* fcc Ni, -0.75% biaxial strain in the (001) plane: MEAM (force field) elastic strain energy 0.945 meV/atom, avg. in-plane stress (+ = tension) -1.877 GPa
* Ba2 O6 Sn1 Zr1 (P4/mmm, tetragonal): DFT-PBE ρ 6.452 g/cc, mean nearest-neighbor separation 2.270 Å, a-axis length 4.224 Å, cell parameter along the c axis 8.377 Å, mean bond length between the Sn site and its 6 nearest neighbours 2.100 Å
* α-TiPt: EAM (force field) V/N 16.2 Å³/atom [expt.: TiPt (Pm-3m): volume 16.26 Å³/atom (diffraction)]
* Mo1 S3 Se3 W2, 2D sheet, +3% biaxial strain in its plane: DFT-PBEsol hole effective mass (harmonic mean over directions) 1.424 m0
* ScGaN2 (P3m1), on the lattice of ScAlN2: DFT-r2SCAN electron effective mass m* 0.23 m0
* N6 Ta5 Zr1 (C2/m, monoclinic): DFT-PBEsol ρ 13.98 g/cc, mean nearest-neighbor separation 2.181 Å, a-axis length 9.845 Å, b lattice parameter 4.397 Å, cell parameter along the c axis 6.248 Å, conventional unit-cell parameter β 108.5 degrees
* Ge1 Si5 (I-4m2, tetragonal): PET-OMAD-S (machine-learned potential) (remark: without LO-TO splitting) ω_max(Γ) 492 cm^-1
* H4 Mg1 Sr1 (P4/mmm, tetragonal): PBE+D4 density of states N(E) averaged over approximately EF ± 0.2 eV 0.053 states/eV per atom
* Ge3 W5 (P63/mcm, hexagonal), +2.25% biaxial strain in the (0001) plane: PET-MAD-S 1.6 (machine-learned potential) elastic strain energy 20.88 meV/atom, avg. in-plane stress (+ = tension) 9.126 GPa
* β-NaS, +1% biaxial strain in the (0001) plane: DFT-PBE electron effective mass m* 0.54 m0
* S1 Se1 W1 (P-3m1, trigonal): GW (G₀W₀@PBE) calculated minimum direct band gap 2.141 eV [expt.: S1 Se1 W1 (alloy, P63/mmc): optical gap 1.77 eV (1 layer, micro-photoluminescence peak)]
* TiSiO4 (F-43m): revPBE (remark: doubtful) hole effective mass (harmonic mean over directions) 1.682 m0